Calculated properties

When B2 NiGa is calculated with r²SCAN (remark: without LO-TO splitting), the ω_max(Γ) is 214 cm-1.

When W3ReS4Se4 in P3m1 is calculated with PBE+D3(BJ), the mass per unit volume is 8.874 g/cm3, the nearest-neighbor distance averaged over all atoms is 2.456 Å, the length of lattice vector a is 3.202 Å, the c is 24.90 Å and the average of the 6 shortest interatomic distances from the Re site is 2.469 Å.

When Ga2AlAs3 in P3m1 (on the lattice of Ga2AlP3) is calculated with HSE06@PBE, the theoretical E_g^dir is 2.591 eV.

When Fe3Sn (P63/mmc) is measured, the volume is 13.98 Å³/atom (diffraction). When D019 Fe3Sn in P63/mmc (no spin) is calculated with GGA-PBE, the mean atomic volume is 13 Å³ per atom.

We ran GGA-PBEsol on Pb2Sn4Se3Te3 in P2/m, monoclinic (ε_biax = -3.6% in the (001) plane) and found that its length of lattice vector a is 7.261 Å, its b-axis lattice constant is 4.209 Å, its c is 11.15 Å, its mass per unit volume is 7.354 g/cm3, its nearest-neighbor distance averaged over all atoms is 3.003 Å and its distance from tellurium to the closest atom in its first coordination shell is 3.052 Å.

When Hf2Cr3CN4 in R-3m, rhombohedral is calculated with SevenNet-l3i5 (machine-learned potential), the lowest ω_opt(Γ) (< 0 if imaginary) is -222.6 cm-1.

We ran MACE-MPA-0 (machine-learned potential) on ZrTiV2N4 in P2/m, monoclinic and found that its formation energy is -1.3 eV per atom.

When ordered CdSe0.75S0.25 in P-43m, cubic (ε_biax = -0.5% in the (001) plane) is calculated with GGA-PBE, the mean atomic volume is 29 Å³ per atom.

When RuCoNi2 in R-3m, rhombohedral (using the FeCoNi2 cell parameters) is calculated with GGA-PBEsol, the theoretical band gap E_g is 0.0 eV.

When spinel CdIn2O4 in Fd-3m (+1.5% biaxial strain in the (001) plane) is calculated with HSE06@PBE, the theoretical band gap E_g is 2.4 eV.

When HfGeSi2O8 in Pmmm, orthorhombic (under 10 GPa pressure) is calculated with HSE06@PBE, the theoretical E_g^dir is 3.790 eV.

When InScNAs in P3m1, trigonal is calculated with GGA-PBE, the formation energy is -0.6 eV per atom.

We ran GGA-PBEsol on Mg2CdAsP in Pmm2, orthorhombic (under uniaxial strain of -2.4% in the [010] direction) and found that its strain energy is 3.551 meV/atom and its stress along the uniaxial loading direction (positive for tension) is -2.320 GPa.

We ran MACE-MPA-0 (machine-learned potential) on TaIrO4 in P21/c, monoclinic and found that its mean atomic volume is 11 Å³ per atom.

We ran MACE-MPA-0 (machine-learned potential) on MgAuAl in F-43m, cubic and found that its lowest ω_opt(Γ) (< 0 if imaginary) is 175.6 cm-1.

We ran GGA-PBEsol on SiO2 in I41/amd (+4.5% biaxial strain in the (100) plane) and found that its strain energy is 46.54 meV/atom and its mean in-plane normal stress in the tension-positive convention is 17.74 GPa.